First-principles data

1. Ca₅CdO₆ in Cm: HSE06 hybrid DFT calculated min. direct gap 3.950 eV
2. ordered Sc₀.₂₅Al₀.₇₅N in P3m1, at p = 4 GPa: DFT-LDA calculated min. direct gap 2.948 eV
3. Na₃VO₄ in I4̄2m, at p = 4 GPa: GLLB-SC calculated min. direct gap 6.192 eV
4. GeBi₂Te₄, 2D slab, in-plane uniaxial ε = +1.6%, ⊥ shortest lattice translation, other dimensions kept constant: HSE06@PBE calculated min. direct gap 1.458 eV
5. K₃Au₃Sb₂ in R3̄m: HSE06@PBE calculated min. direct gap 1.583 eV
6. 3R-MoTe₂: PBE0+SOC calculated min. direct gap 1.845 eV [experimental value: MoTe2 (P63/mmc): smallest direct gap = 1.06 eV (spectroscopic ellipsometry)]
7. Cd2Zn3S4Se in R3m, at 0.5 GPa: r2SCAN meta-GGA calculated min. direct gap 1.756 eV
8. GeBi4Te7 in P-3m1: PBE0@PBE calculated min. direct gap 1.135 eV [experimental value: band gap = 0.21 eV (powder, temperature dependence of resistivity in the intrinsic region)]
9. Ge5Si3 in P3m1, +1.5% biaxial strain in the (0001) plane, other dimensions held: DFT (PBEsol) (remark: doubtful: the gap is so narrow that the bands may be crossed or inverted) calculated min. direct gap 0.080 eV
10. cubic SrTiO3 in Pm-3m, +4.5% biaxial strain in the (001) plane, other dimensions held: GW (G0W0 from PBE) calculated min. direct gap 3.364 eV [experimental value: unstrained SrTiO3 (cubic perovskite, Pm-3m): smallest direct gap = 3.77 eV (single crystal, 300 K, spectroscopic ellipsometry)]
11. zinc-blende AlP in F4̄3m: HSE06 hybrid DFT calculated min. direct gap 4.048 eV [experimental value: smallest direct gap = 3.6 eV (298 K)]
12. Ag3InS2 in Ibam: DFT-LDA calculated min. direct gap 0.554 eV
13. chalcopyrite CuGaS₂, +2.4% (100) biaxial strain: HSE06 hybrid DFT calculated min. direct gap 2.059 eV [experimental value: unstrained CuGaS2 (I-42d): band gap = 2.4 eV]
14. ZnSnO₃ in R32: DFT (PBE) calculated min. direct gap 1.104 eV [experimental value: ZnSnO3 (R-3): band gap = 3.7 eV (powder, optical absorption)]
15. SnSSe in C2/m: r²SCAN+rVV10 calculated min. direct gap 1.387 eV
16. ordered Cd₀.₅Zn₀.₅Se in P4̄m2: PBE0 calculated min. direct gap 2.555 eV [experimental value: Cd0.5Zn0.5Se (alloy, F-43m): band gap = 2.1 eV (experimental value quoted from Adachi's 2009 compilation)]
17. HfGeTe₄ in Cmc2₁: DFT (PBE) calculated min. direct gap 0.544 eV
18. ScSbSeTe₂, 2D slab: HSE06 hybrid DFT calculated min. direct gap 1.429 eV
19. LaYO3 in P3m1, +2.4% biaxial strain in the (0001) plane: HSE06@PBE calculated min. direct gap 6.053 eV
20. AgHgAsS₃ in Cc, -4.5% (001) biaxial strain: HSE06@PBE calculated min. direct gap 2.313 eV [experimental value: unstrained AgHgAsS3 (Cc): band gap = 1.9 eV (powder)]
21. CdZnSi₂S₆ in R3, [112̄0]–[11̄00] shear strain: +3.38%: DFT (PBEsol) calculated min. direct gap 1.427 eV
22. BaSrTi2O6 in P4/mmm: GW (G0W0 from PBE) calculated min. direct gap 3.454 eV [experimental value: BaSrTi2O6 (alloy, Pm-3m): smallest direct gap = 3.96 eV (film, optical transmittance)]
23. SnGeTe2 in R-3m: DFT-LDA (remark: doubtful: the gap is so narrow that the bands may be crossed or inverted) calculated min. direct gap 0.165 eV
24. Sb₂Br₂ClI₃, 2D slab: MS2 calculated min. direct gap 2.639 eV
25. HfTi3O8 in C2/m: PBE+rVV10L calculated min. direct gap 1.913 eV
26. CuBiC2O6 in R-3: PBE+D3(BJ) calculated min. direct gap 1.093 eV
27. Mo₄S₃O₅, 2D slab: DFT (PBE) calculated min. direct gap 1.752 eV
28. ordered Ge₀.₅Si₀.₅O₂ in Ima2: SCAN calculated min. direct gap 4.887 eV
29. 4H-ZnS: r2SCAN meta-GGA calculated min. direct gap 2.757 eV [experimental value: band gap = 3.85 eV (4H)]
30. AgZn2InS4 in I-42m: DFT (PBEsol) calculated min. direct gap 0.986 eV
31. zinc-blende CdS, at p = 1 GPa: DFT-LDA calculated min. direct gap 1.194 eV [experimental value: CdS (sphalerite, F-43m) at ambient pressure: band gap = 2.42 eV (298 K)]
32. vacancy-ordered double perovskite Cs₂PbCl₆, +2.25% axial strain along [111] at fixed cross-section: PBE+D3(BJ) calculated min. direct gap 1.456 eV